DFT results

With r2SCAN meta-GGA, we obtain for AgPaS3 (Cmcm, #63) an average volume per atom of 21.4 Å³ per atom.

Calculations on Cs3AgPt2Te4 (C2/m, #12) with r2SCAN meta-GGA yield an average volume per atom of 34.9 Å³ per atom.

When Li2MnO2 (P-3m1) is measured, the volume is 9.38 Å³/atom (diffraction). Calculations on Li2MnO2 (P42/nmc) with r2SCAN meta-GGA yield an average volume per atom of 10.0 Å³ per atom.

With r2SCAN+rVV10, we obtain for Hf2TeBr6 (P-1, #2) (NSP calculation) an average volume per atom of 31.9 Å³ per atom.

Calculations on ordered Rb0.8K0.2Au (I4/m, #87) with DFT (PBE) yield an average volume per atom of 44.2 Å³ per atom.

Calculations on RhVO4 (P-42_1m, #113) with r2SCAN+rVV10 yield an average volume per atom of 10.0 Å³ per atom.

Calculations on Li2BaMg (Fm-3m, #225) with r2SCAN meta-GGA yield an average volume per atom of 32.1 Å³ per atom.

With HSE06 hybrid DFT, we obtain for Na3LiRe4O16 (P2/m) an average volume per atom of 16.5 Å³ per atom.

Calculations on Y3Ni2CuAl3 (P-62m) with r2SCAN meta-GGA yield an average volume per atom of 18.3 Å³ per atom.

Calculations on NiAuIn2 (P-3m1, #164) with r2SCAN meta-GGA yield an average volume per atom of 19.7 Å³ per atom.

Calculations on Ba2RhIrN2 (P4/mmm, #123) with r2SCAN meta-GGA yield an average volume per atom of 21.5 Å³ per atom.

Calculations on RbCo2O4 (P2_1/m, #11) with r2SCAN meta-GGA yield an average volume per atom of 12.8 Å³ per atom.